Computed values

DFT-r2SCAN gives Li_Al⁰ in LiAlSi in P4/nmm, no. 129 (supercell of 24 atoms) a density of states within about 0.4 eV of the Fermi level of 0.188 states/eV per atom. PET-OMat-S (machine-learned potential) gives In2GaAlSb4 (010) in Cm, no. 8 (film thickness 6.8 Å) a surface energy of 0.4 J/m2. DFT-HSE06 predicts that LiNbO3-type magnesium metasilicate (11-20) (film thickness 9.8 Å) has an electron affinity of 2.7 eV. DFT-r2SCAN gives NbSF2 in P4/mmm, no. 123 a density of states within about 0.4 eV of the Fermi level of 0.464 states/eV per atom. HSE06+D3(BJ)-ATM predicts that a sheet of WMoSe4 in Pmmn (2 layers) has a computed band gap of 1.7 eV. As measured, Mo0.5W0.5Se2 (monolayer, P63/mmc) has an optical gap of 1.57 eV (monolayer, 300 K, photoluminescence). DFT-PBE gives a (010) slab of WGeSi (approximately 8 Å in thickness, {001}-oriented with respect to the parent tetragonal axes) a density of states within about 0.2 eV of the Fermi level of 0.626 states/eV per atom. SCAN gives Si_C⁰ in CSi7 in P-4m2, no. 115 (carbon-rich, 32 atoms/cell) (remark: doubtful: it includes the strain energy of another functional's geometry) a formation energy of -1.8 eV. DFT-PBE predicts that Cu2InScO4 in P-3m1, no. 164 has a volume of 14 Å³/atom.